B1 AlN was studied in DFT-PBEsol, where its cell length a equals 4.045 angstrom, its mass per unit volume equals 4.114 g/cm^3, its mean nearest-neighbour distance equals 2.022 angstrom, its smallest first-neighbour distance of nitrogen equals 2.022 angstrom and its distance from N to its farthest first-shell neighbor equals 2.022 angstrom. As measured, it has a = 4.043 Å (rock salt (B1)). As measured, AlN (P63mc) has a density of 3.255 g/cm³.
3R-S2W was studied in PBE+D3(BJ), where its cell length a equals 3.156 angstrom, its cell length c equals 18.10 angstrom, its mass per unit volume equals 7.910 g/cm^3, its mean nearest-neighbour distance equals 2.408 angstrom, its smallest first-neighbour distance of sulfur equals 2.407 angstrom and its distance from S to its farthest first-shell neighbor equals 2.408 angstrom. In experiments on it, a = 3.16, c = 18.45 Å (3R) and the density is 7.73 g/cm³ (3R).
MgCdS2 [R3m] was studied in DFT-PBE, where its cell length a equals 4.108 angstrom, its cell length c equals 20.07 angstrom, its mass per unit volume equals 3.412 g/cm^3 and its mean nearest-neighbour distance equals 2.489 angstrom.
Within r2SCAN+D3(BJ), BiNbTe4 [P21/m] (at 3 gigapascals) is found to have a cell length a of 6.645 angstrom, a cell length b of 3.660 angstrom, a cell length c of 13.78 angstrom, a mass per unit volume of 8.053 g/cm^3, a mean nearest-neighbour distance of 2.854 angstrom and a smallest first-neighbour distance of tellurium of 2.750 angstrom.
O4TiV [Pc] (under uniaxial strain of +1% in the [001] direction) was studied in DFT-PBE, where its cell length a equals 5.506 angstrom, its cell length b equals 4.583 angstrom, its cell length c equals 5.511 angstrom, its mass per unit volume equals 4.307 g/cm^3, its mean nearest-neighbour distance equals 1.850 angstrom and its smallest first-neighbour distance of vanadium equals 1.844 angstrom.
Al4CoMnNi4 [P4mm] (+1% isotropic strain within the (001) plane) was studied in DFT-PBE, where its cell length a equals 2.927 angstrom, its cell length c equals 14.20 angstrom, its mass per unit volume equals 6.233 g/cm^3, its mean nearest-neighbour distance equals 2.500 angstrom, its smallest first-neighbour distance of manganese equals 2.486 angstrom and its distance from Mn to its farthest first-shell neighbor equals 2.927 angstrom.
Within DFT (LDA), GeSb2Se4 [I-4m2] (at 2 gigapascals) is found to have a cell length a of 5.555 angstrom, a cell length c of 10.92 angstrom, a mass per unit volume of 6.230 g/cm^3, a mean nearest-neighbour distance of 2.735 angstrom, a smallest first-neighbour distance of selenium of 2.677 angstrom and a distance from Se to its farthest first-shell neighbor of 2.817 angstrom.
Within DFT-PBEsol, GaP is found to have a cell length a of 5.443 angstrom, a mass per unit volume of 4.148 g/cm^3, a mean nearest-neighbour distance of 2.357 angstrom, a smallest first-neighbour distance of gallium of 2.357 angstrom and a distance from Ga to its farthest first-shell neighbor of 2.357 angstrom. Experiment gives it a = 5.45 Å (cubic, 298 K) and a density of 4.13 g/cm³ (theoretical density).
Within DFT-PBEsol, Cd2SeTe [R3m] is found to have a cell length a of 4.450 angstrom, a cell length c of 21.80 angstrom, a mass per unit volume of 5.748 g/cm^3 and a mean nearest-neighbour distance of 2.681 angstrom.
Within DFT-PBEsol, ClGa2Sb [R-3m] is found to have a cell length a of 4.137 angstrom, a cell length c of 19.30 angstrom, a mass per unit volume of 5.166 g/cm^3 and a mean nearest-neighbour distance of 2.831 angstrom.
C2GeSi2 [Imm2] was studied in rev-vdW-DF2, where its cell length a equals 2.938 angstrom, its cell length b equals 2.939 angstrom, its cell length c equals 31.39 angstrom, its mass per unit volume equals 3.746 g/cm^3 and its mean nearest-neighbour distance equals 1.929 angstrom.
Within DFT-PBEsol, Cd2SSe [P-4m2] (-3% biaxial strain in the (001) plane) is found to have a cell length a of 4.088 angstrom, a cell length c of 6.215 angstrom, a mass per unit volume of 5.368 g/cm^3, a mean nearest-neighbour distance of 2.547 angstrom, a smallest first-neighbour distance of cadmium of 2.525 angstrom and a distance from Cd to its farthest first-shell neighbor of 2.612 angstrom.
Within DFT-PBEsol, SnGe8Si [Cm] (+1.5% biaxial strain in the (001) plane) is found to have a cell length a of 13.64 angstrom, a cell length b of 4.121 angstrom, a cell length c of 9.918 angstrom, a mass per unit volume of 5.028 g/cm^3, a mean nearest-neighbour distance of 2.464 angstrom and a smallest first-neighbour distance of tin of 2.603 angstrom.
Within DFT-PBEsol, AgCuRu [I4mm] (+1% isotropic strain within the (110) plane) is found to have a cell length a of 2.617 angstrom, a cell length c of 12.17 angstrom, a mass per unit volume of 10.86 g/cm^3, a mean nearest-neighbour distance of 2.609 angstrom, a smallest first-neighbour distance of silver of 2.617 angstrom and a distance from Ag to its farthest first-shell neighbor of 2.887 angstrom.
Within DFT-PBE, BaO5Ti2 [C2/m] (-3% isotropic strain within the (001) plane) is found to have a cell length a of 16.52 angstrom, a cell length b of 3.788 angstrom, a cell length c of 10.12 angstrom, a mass per unit volume of 5.041 g/cm^3, a mean nearest-neighbour distance of 1.965 angstrom and a smallest first-neighbour distance of oxygen of 1.742 angstrom. As measured, unstrained BaO5Ti2 (monoclinic, C2) has a density of 5.2 g/cm³ (single crystal).
Within DFT-PBEsol, Pb2GaVO6 [P4/mmm] is found to have a cell length a of 3.863 angstrom, a cell length c of 7.791 angstrom, a mass per unit volume of 9.012 g/cm^3 and a mean nearest-neighbour distance of 2.046 angstrom.
Within DFT (r2SCAN), chalcopyrite As2CdGe (+0.75% isotropic strain within the (001) plane) is found to have a cell length a of 6.029 angstrom, a cell length c of 11.20 angstrom, a mass per unit volume of 5.461 g/cm^3, a mean nearest-neighbour distance of 2.502 angstrom, a smallest first-neighbour distance of arsenic of 2.450 angstrom and a distance from As to its farthest first-shell neighbor of 2.659 angstrom. Experimentally, unstrained As2CdGe (I-42d) has a = 5.946, c = 11.213 Å and a density of 5.6 g/cm³ (crystalline state).
β-SeSn [Cmcm] was studied in rev-vdW-DF2, where its cell length a equals 4.264 angstrom, its cell length b equals 11.76 angstrom, its cell length c equals 4.273 angstrom, its mass per unit volume equals 6.129 g/cm^3, its mean nearest-neighbour distance equals 2.741 angstrom and its smallest first-neighbour distance of tin equals 2.741 angstrom. As measured, SeSn (Pnma) has a density of 6.179 g/cm³ (273 K).
Within rev-vdW-DF2, TaWSe2Te2 [P-6m2] (-2% uniaxial strain along [1-100]) is found to have a cell length a of 3.438 angstrom, a cell length c of 13.54 angstrom, a mass per unit volume of 9.206 g/cm^3, a mean nearest-neighbour distance of 2.659 angstrom, a smallest first-neighbour distance of selenium of 2.598 angstrom and a distance from Se to its farthest first-shell neighbor of 2.615 angstrom.
Within DFT-PBE, N2SiZn [P3m1] (at 3 gigapascals) is found to have a cell length a of 3.054 angstrom, a cell length c of 5.244 angstrom, a mass per unit volume of 4.762 g/cm^3 and a mean nearest-neighbour distance of 1.784 angstrom.
AsMoP [Cm] was studied in DFT (r2SCAN), where its cell length a equals 8.799 angstrom, its cell length b equals 3.249 angstrom, its cell length c equals 7.627 angstrom, its mass per unit volume equals 7.065 g/cm^3, its mean nearest-neighbour distance equals 2.457 angstrom and its β angle of the conventional unit cell equals 119.5 °.
Mn3Pt [P63/mmc] (under uniaxial strain of +4.5% in the [1-100] direction) was studied in DFT (LDA), where its cell length a equals 5.273 angstrom, its cell length c equals 3.927 angstrom, its mass per unit volume equals 13.02 g/cm^3, its mean nearest-neighbour distance equals 2.381 angstrom, its smallest first-neighbour distance of manganese equals 2.325 angstrom and its distance from Mn to its farthest first-shell neighbor equals 2.937 angstrom.
Within rev-vdW-DF2, In2Al4N5Sb [P3m1] (at 1 GPa) is found to have a cell length a of 3.192 angstrom, a cell length c of 19.49 angstrom, a mass per unit volume of 5.111 g/cm^3, a mean nearest-neighbour distance of 2.021 angstrom, a smallest first-neighbour distance of indium of 2.066 angstrom and a distance from In to its farthest first-shell neighbor of 2.263 angstrom.
Fe2MnNi5 [C222] was studied in DFT-PBEsol, where its cell length a equals 4.922 angstrom, its cell length b equals 7.122 angstrom, its cell length c equals 4.954 angstrom, its mass per unit volume equals 8.799 g/cm^3, its mean nearest-neighbour distance equals 2.446 angstrom and its smallest first-neighbour distance of manganese equals 2.461 angstrom.
WC-type MoP (under uniaxial strain of -2.4% in the [0001] direction) was studied in DFT (LDA), where its cell length a equals 3.224 angstrom, its cell length c equals 3.085 angstrom, its mass per unit volume equals 7.587 g/cm^3, its mean nearest-neighbour distance equals 2.418 angstrom, its smallest first-neighbour distance of phosphorus equals 2.418 angstrom and its distance from P to its farthest first-shell neighbor equals 2.418 angstrom. In the lab, unstrained MoP (P-6m2) shows a density of 7.34 g/cm³. In the lab, unstrained MoP (WC type, P-6m2) shows a = 3.23, c = 3.2 Å.
ClLiNNb [P-6m2] (+2.4% isotropic strain within the (0001) plane) was studied in PBE+D3(BJ), where its cell length a equals 3.131 angstrom, its cell length c equals 12.46 angstrom, its mass per unit volume equals 4.686 g/cm^3, its mean nearest-neighbour distance equals 2.258 angstrom, its smallest first-neighbour distance of chlorine equals 2.575 angstrom and its distance from Cl to its farthest first-shell neighbor equals 2.575 angstrom.
Within rev-vdW-DF2, ordered W0.25Mo0.75S0.75Te1.25 [Pm] is found to have a cell length a of 5.829 angstrom, a cell length b of 3.393 angstrom, a cell length c of 13.95 angstrom, a mass per unit volume of 7.262 g/cm^3, a mean nearest-neighbour distance of 2.542 angstrom and a β angle of the conventional unit cell of 92.20 °.
N2OSi2 [Cmc21] (-3% isotropic strain within the (001) plane) was studied in DFT-PBEsol, where its cell length a equals 8.663 angstrom, its cell length b equals 5.356 angstrom, its cell length c equals 4.891 angstrom, its mass per unit volume equals 2.933 g/cm^3, its mean nearest-neighbour distance equals 1.661 angstrom and its smallest first-neighbour distance of oxygen equals 1.624 angstrom. Experiment gives N2OSi2 (Cmc21) a = 8.843, b = 5.473, c = 4.835 Å (on the paper's own axes). Experiment gives unstrained N2OSi2 (sinoite, Cmc21) a density of 2.84 g/cm³.
MgSe2Sr [R-3m] (-2.25% isotropic strain within the (0001) plane) was studied in DFT-PBEsol, where its cell length a equals 4.032 angstrom, its cell length c equals 20.51 angstrom, its mass per unit volume equals 4.657 g/cm^3, its mean nearest-neighbour distance equals 2.827 angstrom, its smallest first-neighbour distance of magnesium equals 2.760 angstrom and its distance from Mg to its farthest first-shell neighbor equals 2.760 angstrom.
FeSe [P63/mmc] (under uniaxial strain of +1.5% in the [1-100] direction) was studied in DFT-PBEsol, where its cell length a equals 3.764 angstrom, its cell length c equals 4.894 angstrom, its mass per unit volume equals 7.542 g/cm^3, its mean nearest-neighbour distance equals 2.461 angstrom, its smallest first-neighbour distance of iron equals 2.447 angstrom and its distance from Fe to its farthest first-shell neighbor equals 2.499 angstrom. In the lab, unstrained FeSe (NiAs type, P63/mmc) shows a = 3.617, c = 5.88 Å. In the lab, unstrained FeSe (hexagonal, P63/mmc) shows a density of 6.7 g/cm³ (298 K).
Zr3Fe4Sb2 [P-62m] (+3% uniaxial strain along [11-20]) was studied in DFT-PBEsol, where its cell length a equals 6.576 angstrom, its cell length c equals 3.897 angstrom, its mass per unit volume equals 8.276 g/cm^3, its mean nearest-neighbour distance equals 2.477 angstrom, its smallest first-neighbour distance of iron equals 2.396 angstrom and its distance from Fe to its farthest first-shell neighbor equals 2.921 angstrom.
FO2Ta [P4/mmm] (under uniaxial strain of -0.75% in the [110] direction) was studied in DFT-PBEsol, where its cell length a equals 3.858 angstrom, its cell length c equals 4.063 angstrom, its mass per unit volume equals 6.369 g/cm^3, its mean nearest-neighbour distance equals 1.955 angstrom, its smallest first-neighbour distance of oxygen equals 1.929 angstrom and its distance from O to its farthest first-shell neighbor equals 1.929 angstrom.